First-principles data

Task: estimate the r2SCAN+rVV10 shifted to the HSE06 gap result for C7H6BFO3 (space group #2).
Answer: refractive index for 589 nm light polarised at an angle of 17° to the a-axis 1.51, refractive index at 589 nm for light polarized at 23° to b 1.89 and refractive index at 12° from [001] at a wavelength of 589 nm 2.08

In experiments on PbO (P4/nmm), the refractive index is 2.665 (at 671 nm, in the basal plane) and the refractive index is 2.535 (at 671 nm, along c).
Q: What does r2SCAN+rVV10 shifted to the HSE06 gap give for plumbous oxide (space group #63)?
A: The refractive index at 589 nm for light polarized along a is 2.87, the n (E ∥ b, λ = 589 nm) is 2.65 and the refractive index at 589 nm for light polarized along c is 2.92.